Calculated properties

Calculations on h-boron nitride (biaxially strained by -1.5% in the (0001) plane) with HSE06@PBE yield a theoretical band gap of 4.9 eV. In experiments on unstrained BN (hexagonal, P63/mmc), the band gap is 6.4 eV (approximate).
With PBEsol, we obtain for an atomically thin sheet of Bi2MnTe4 an electron affinity of 4.2 eV.
With MACE-MPA-0 (machine-learned potential), we obtain for L12 Pd3Fe in Pm-3m (remark: without LO-TO splitting) a highest zone-center phonon of 207 cm-1.
With PBE, we obtain for AuF6Na2Sc in Fm-3m (remark: doubtful: it includes the strain energy of another functional's geometry) a formation energy of -2.5 eV/atom.
Calculations on Al2LaO6Y in I-42m (under biaxial strain of -1.5% in the (001) plane, other dimensions fixed) with HSE06@PBE yield a theoretical band gap of 5.4 eV.
With PBEsol, we obtain for V2O5 (vanadia) in Pmm2 a density of 4.134 g/cm³, a mean distance to the nearest neighbour of 1.745 Å, a lattice constant a of 3.544 Å, a lattice constant b of 6.962 Å, a lattice constant c of 5.921 Å and a mean distance from the V site to its first shell of neighbours of 1.892 Å. Experiment gives V2O5 (Pmmn) a density of 3358 kg/m³.
Calculations on FeRuSe4 in P2/m with LDA yield a volume of 17 Å³/atom.
With HSE06@PBE, we obtain for PbZrO3 in Amm2 (+2% biaxial strain in the (001) plane) a theoretical band gap of 3.7 eV.
Calculations on Cd3SeTe2 in Imm2 (biaxially strained by +1.5% in the (001) plane) with PBEsol yield a longest distance from Se to its first shell of neighbours of 2.682 Å and a strain normal to the (001) plane of -2.137 %.
Calculations on Cs2TiF6 (caesium hexafluorotitanate) in P-3m1 (+2.4% axial strain in the [1-100] direction) with r2SCAN yield a volume of 19 Å³/atom. In experiments on unstrained Cs2TiF6 (P-3m1), the volume is 18.59 Å³/atom (295 K, diffraction).
With PBE, we obtain for MnO7Sb2Zn in C2 (+1.6% axial strain in the [010] direction) a largest spin moment on one atom of 4.421 μB, an energy relative to the unstrained cell of 0.436 meV/atom and a uniaxial stress, positive in tension of 0.572 GPa.
Calculations on beta-cobalt metal with PBEsol (remark: doubtful) yield a shear modulus (Hill average) of 120.3 GPa, a Young's modulus (Hill average) of 311.5 GPa, an elastic constant C11 of 347.7 GPa, an elastic constant C12 of 205.7 GPa, an elastic constant C44 of 171.3 GPa and a Poisson's ratio (Hill average) of 0.295. Experimentally, Co (Fm-3m) has a Young's modulus of 199.7 GPa (β (fcc), 298 K), a C11 of 225 GPa (298 K), a C12 of 160 GPa (298 K), a C44 of 92 GPa (298 K) and a Poisson's ratio of 0.337 (β (fcc), 298 K). Experimentally, Co (hcp, P63/mmc) has a shear modulus of 75.8 GPa.
Calculations on H3TeCCl3 in P21/c (+1% uniaxial strain along [010]) with r²SCAN+D3(BJ) yield a volume of 19 Å³/atom. In the lab, unstrained H3TeCCl3 (P21/c) shows a volume of 18.84 Å³/atom (diffraction).
Calculations on rock-salt potassium bromide (under 4 GPa pressure) with PBEsol+D3(BJ) yield a hole mass (harmonic mean over directions) of 1.012 m_e.
With LDA, we obtain for GeSc2Te4 in R-3m a formation energy of -0.9 eV/atom.
Calculations on AlCuMnZn in P4mm with PBE yield a formation energy of -0.1 eV/atom.